{"compound": "hexagonal PbBi₅", "space_group": "No. 189", "system": "pressure: 6 GPa", "method": "MACE-MPA-0 (machine-learned potential)", "average volume per atom [Å3/atom]": 28.8}
{"compound": "TiNbAlC", "space_group": "P-3m1", "method": "DFT (PBE)", "average volume per atom [Å3/atom]": 14.3}
{"compound": "tetragonal LaZnAsO", "space_group": "No. 129", "system": "pressure: 4 GPa", "method": "PET-OMat-S (machine-learned potential)", "average volume per atom [Å3/atom]": 18.3}
{"compound": "orthorhombic Ca₂CuGe", "space_group": "No. 38", "method": "DFT (PBE)", "average volume per atom [Å3/atom]": 25.4}
{"compound": "orthorhombic SnGeSSe", "space_group": "No. 26", "system": "+1% strain applied along the [001] axis", "method": "rev-vdW-DF2", "average volume per atom [Å3/atom]": 24.1}
{"compound": "tetragonal BaAl₂ZrO₆", "space_group": "No. 123", "method": "r2SCAN meta-GGA", "average volume per atom [Å3/atom]": 10.5}
{"compound": "rhombohedral In₃Ga₄P₇", "space_group": "No. 160", "method": "PET-OMAD-S (machine-learned potential)", "average volume per atom [Å3/atom]": 22.4}
{"compound": "tetragonal Na₈IrPtO₈", "space_group": "No. 83", "system": "+3.6% strain applied along the [110] axis", "method": "DFT (PBEsol)", "average volume per atom [Å3/atom]": 13.5}
{"compound": "rhombohedral NdLa", "space_group": "No. 166", "system": "+1.5% (0001) biaxial strain", "method": "DFT (PBE)", "average volume per atom [Å3/atom]": 36.2}
{"compound": "Mn2Fe3Ni7", "space_group": "Fmmm", "system": "-1% biaxial strain in the (001) plane", "method": "MACE-MPA-0 (machine-learned potential)", "average volume per atom [Å3/atom]": 11.3}
{"compound": "Hf3NbO8", "space_group": "Cmmm", "method": "MACE-MPA-0 (machine-learned potential)", "average volume per atom [Å3/atom]": 10.8}
{"compound": "W2IrPt", "space_group": "Pmm2", "system": "-0.75% biaxial strain in the (100) plane", "method": "optB88-vdW", "average volume per atom [Å3/atom]": 15.2}
{"compound": "face-centered cubic niobium", "method": "DFT (PBE)", "average volume per atom [Å3/atom]": 18.7, "measured": "Nb (Im-3m): volume = 17.98 Å³/atom (diffraction)"}
{"compound": "trigonal Zr₃TaAl₂C₂", "space_group": "No. 156", "system": "+1.5% strain applied along the [0001] axis", "method": "r2SCAN meta-GGA", "average volume per atom [Å3/atom]": 16.6}
{"compound": "tetragonal carbon dioxide", "space_group": "No. 136", "method": "DFT (PBEsol)", "average volume per atom [Å3/atom]": 9.1, "measured": "CO2 (Pa-3): volume = 14.82 Å³/atom (150 K, diffraction)"}
{"compound": "rutile tin dioxide", "space_group": "No. 136", "system": "pressure: 4 GPa", "method": "DFT (PBEsol)", "average volume per atom [Å3/atom]": 12.0, "measured": "SnO2 (P42/mnm) at ambient pressure: volume = 11.91 Å³/atom (diffraction)"}
{"compound": "monoclinic Sr₃Pt₂S₇", "space_group": "No. 12", "system": "pressure: 1 GPa", "method": "DFT (PBEsol)", "average volume per atom [Å3/atom]": 21.2}
{"compound": "trigonal La₂YLuO₆", "space_group": "No. 156", "system": "-2.25% (0001) biaxial strain", "method": "MACE-MPA-0 (machine-learned potential)", "average volume per atom [Å3/atom]": 14.7}
{"compound": "tetragonal hafnium oxide", "space_group": "No. 137", "system": "pressure: 8 GPa", "method": "PET-MAD-S 1.6 (machine-learned potential)", "average volume per atom [Å3/atom]": 10.7, "measured": "HfO2 (P21/c) at ambient pressure: volume = 11.53 Å³/atom (diffraction)"}
{"compound": "B1 lanthanum arsenide", "system": "-0.5% strain applied along the [111] axis", "method": "revPBE+D3(BJ)", "average volume per atom [Å3/atom]": 28.3, "measured": "unstrained LaAs (Fm-3m): volume = 29.09 Å³/atom (diffraction)"}
{"compound": "rock-salt tin telluride", "system": "-1% (110) biaxial strain", "method": "revPBE", "average volume per atom [Å3/atom]": 33.2, "measured": "unstrained SnTe (Fm-3m): volume = 31.55 Å³/atom (diffraction)"}
{"compound": "SnSi2Ge3", "space_group": "C222", "system": "-2% biaxial strain in the (001) plane", "method": "DFT (PBEsol)", "average volume per atom [Å3/atom]": 23.0}
{"compound": "zircon-type scandium phosphate", "space_group": "No. 141", "method": "MACE-MPA-0 (machine-learned potential)", "average volume per atom [Å3/atom]": 10.9, "measured": "volume = 10.43 Å³/atom (diffraction)"}
{"compound": "Pb2SnZr3O9", "space_group": "P4/mmm", "method": "DFT (PBEsol)", "average volume per atom [Å3/atom]": 14.2}